First-principles data

In experiments on MnCuAs (Pnma), the ordered moment is 4.3 μB (for Mn, give or take 0.2, at 6 K, by neutron diffraction, on a single crystal of Cu₀.₉₈Mn₀.₉₆As). According to DFT-PBEsol, MnCuAs (space group Pmm2) has a DOS near E$_{F}$ (about ±0.2 eV) of 0.629 states/eV per atom, a DOS spin polarization near E$_{F}$ of 11.52 % and a highest spin moment of any atom of 3.218 Bohr magnetons.
According to PET-OMat-S (machine-learned potential), NiAg (space group R-3m) has an elastic modulus C$_{44}$ of 41.83 GPa, a VRH Poisson's ratio of 0.333, a longitudinal sound speed in the polycrystalline material of 4.542 km s⁻¹, a polycrystalline shear wave velocity of 2.274 km s⁻¹ and a Debye temperature (elastic) of 313.5 K.
At the PET-OMAD-S (machine-learned potential) level, AuCuSn2 (space group P-3m1) shows a lowest zone-centre optic mode frequency (negative when imaginary) of 81.33 cm-1.
At the DFT (LDA) level, IrNiGeSi (space group Pm) (-2.25% biaxial strain in the (001) plane) shows a DOS near E$_{F}$ (about ±0.2 eV) of 0.341 states/eV per atom.
According to DFT-PBEsol, Cd$_{2}$SSe (space group P-4m2) (under biaxial strain of +4.5% in the (001) plane) has an E$_{strain}$ of 13.35 meV atom⁻¹ and a mean biaxial stress (tension positive) of 1.796 GPa.
According to DFT-PBEsol, Ge3Si3N8 (space group Pm) has a directional harmonic mean hole mass ⟨1/m$_{h}$*⟩⁻¹ of 1.311 m_e.
At the DFT-PBEsol level, Pb$_{2}$SnTiO$_{6}$ (space group P2$_{1}$/c) (under biaxial strain of +1.5% in the (001) plane) shows an E$_{strain}$ of 5.307 meV atom⁻¹ and a mean biaxial stress (tension positive) of 4.360 GPa.
At the SevenNet-0 (machine-learned potential) level, CuAsF4 (space group Cmmm) (at 8 GPa) shows a cell volume per atom of 12.9 Å³ per atom.
According to DFT-PBE, HfTiO4 (space group C2/m) has a theoretical direct gap E$_{g}$,dir of 2.954 eV.
As measured, SnO2 (P42/mnm) has a band gap of 3.54 eV (rutile, 298 K, direct). At the GW (G0W0 from PBE) level, rutile SnO2 (space group P42/mnm) shows a theoretical bandgap energy of 2.07 eV.
At the PBE+U level, Pb$_{2}$HfTiO$_{6}$ (space group Pmm2) (under biaxial strain of +1.6% in the (001) plane) (remark: doubtful) shows a directional harmonic mean hole mass ⟨1/m$_{h}$*⟩⁻¹ of 0.591 m_e.
According to DFT-PBEsol, a sheet of MoSSe (biaxial strain ε$_{∥}$ = +1%) has a lowest zone-centre optic mode frequency (negative when imaginary) of 205.3 cm-1.